Simulation summary

Mn on the Al site (MnAl) (site 1 of 2) in InGa3Al2N6 [Cm, no. 8] (25% Mn doping) was studied in r2SCAN+rVV10, where its calculated width of the largest electronic gap close to E_F equals 0.603 eV and its calculated E_gap (HOMO-LUMO) equals 0.237 eV. Within HSE06 hybrid DFT, a neutral W antisite on the Mo site (WMo) in ordered W0.5Mo0.5SeTe [P-6m2, no. 187] (supercell size: 24 atoms) (remark: doubtful: the step to a band edge, which was taken from another method's bands, may not hold here) is found to have a calculated width of the largest electronic gap close to E_F of 1.002 eV and a calculated E_gap (HOMO-LUMO) of 1.002 eV. Experimentally, undoped HfSe2 (P-3m1) has a band gap of 1.0 eV (295 K, scanning tunnelling spectroscopy). Neutral H in an interstitial position (H_i) in CdI2-type HfSe2 (supercell size: 27 atoms) was studied in mBJ, where its calculated width of the largest electronic gap close to E_F equals 0.762 eV and its calculated E_gap (HOMO-LUMO) equals 0.000 eV. Within DFT (PBE), P on the O site (PO) (site 2 of 4) in ordered Hf0.25Zr0.25Ti0.5O2 [Cmm2, no. 35] (6.25% P doping) is found to have a calculated width of the largest electronic gap close to E_F of 0.698 eV and a calculated E_gap (HOMO-LUMO) of 0.494 eV.